Simulation summary

At the r2SCAN level, orthorhombic SiO2 (space group C222, orthorhombic) shows a computed least direct gap of 6.56 eV. When SiO2 (P42/mnm) is measured, the optical gap is 8.75 eV (single crystal, 290 K, optical absorption threshold).

According to r2SCAN+rVV10, monoclinic C4H5N3O2 (space group P21/c, monoclinic) has an energy of formation of -0.3 eV per atom.

At the r2SCAN+rVV10 shifted to the HSE06 gap level, orthorhombic yttrium zinc indium telluride YZnInTe3 (space group Pnma, orthorhombic) shows a computed onset above band gap of 0.39 eV, an onset of direct absorption at 10 per μm of 2.52 eV, a direct absorption at 589 nm of 3.8 per μm and an efficiency of an ideal solar cell 0.5 μm thick by direct absorption of 21.4 %.

At the r2SCAN level, tetragonal strontium copper rhodium oxide Sr2CuRhO6 (space group I4/m, tetragonal) shows an absorption of a small sphere in water (400 to 700 nm) of 22 μm²/μm³ and an absorption of a small sphere in water (700 to 1350 nm) of 9.1 μm²/μm³.